Formula & Symmetry & Case & observed & Functional & Remark & Result \\
\hline
Sc4CNSe2 & P2/m & vanadium-on-Sc substitution (next to 2 C and 1 N), 1 out of 16 & - & HISS & - & mean density of states in a window of roughly ±0.4 eV centred on EF 0.201 states/eV per atom; electron spin polarization in an energy window around EF -10.20 %; M_tot per cell 2.241 μB; maximum site-projected spin moment 2.333 μB \\
Cu2HgGeSe2Te2(110) surface & Fmm2 & 6.0 Å thin film & - & HSE06 & - & VBM depth below vacuum 5.7 eV \\
AlSiCN & P3m1 & - & - & r2SCAN & - & Voigt–Reuss–Hill shear modulus 158.5 GPa; aggregate Young's modulus Y (VRH) 382.7 GPa; elastic stiffness c11 471.5 GPa; elastic stiffness c12 119.6 GPa; elastic stiffness c13 79.61 GPa; elastic stiffness c33 460.1 GPa \\
W4Ge3Si5 & Amm2 & Al substituting for Si (next to 3 Ge, 2 Si and 5 W), 20% Al & - & r2SCAN & - & mean density of states in a window of roughly ±0.4 eV centred on EF 0.242 states/eV per atom \\
Ti2TaNb8 & C2/m & (100) surface, 11.6 Å film & - & PBEsol & - & surface energy γ 2.4 J m⁻² \\
tetragonal YNbO4 & I41/a & Re substituting for Nb, 1 in 8 & undoped YNbO4 (monoclinic fergusonite, C2/c): band gap = 4.55 eV (powder, UV-vis diffuse reflectance) & DD-RSH-CAM & doubtful & computed largest spacing between adjacent energy levels near the Fermi level 4.151 eV \\
Ca5As4P4(010) surface & C2/m & 18.1 Å thin film & - & LDA & - & VBM depth below vacuum 3.9 eV \\
LaAu & Pnma & - & - & r2SCAN & - & formation energy from the elements -0.9 eV atom⁻¹ \\
zircon-type SmCrO4 & - & - & - & r2SCAN & - & net spin moment 1.0 μ_B/atom \\
chalcopyrite CdSiSb2 & - & vanadium-on-Si substitution, 1 out of 8 & - & r2SCAN & - & unit-cell parameter a 6.383 Å; c-axis lattice parameter 11.97 Å; doped-site bond distance d_avg, averaged over the 4 nearest neighbours 2.623 Å; relative change in volume per atom 0.434 % \\
Sn2NiF6 & P-3 & - & - & LDA+U & - & electron effective mass m* 1.65 m_0 \\
Ga3AlN4 & Pmm2 & - & Ga3AlN4 (alloy, P63mc): band gap = 3.95 eV (film, 106 nm, 300 K, spectroscopic ellipsometry) & LDA & - & computed largest spacing between adjacent energy levels near the Fermi level 2.419 eV; computed ε(lowest unoccupied) − ε(highest occupied) 2.419 eV \\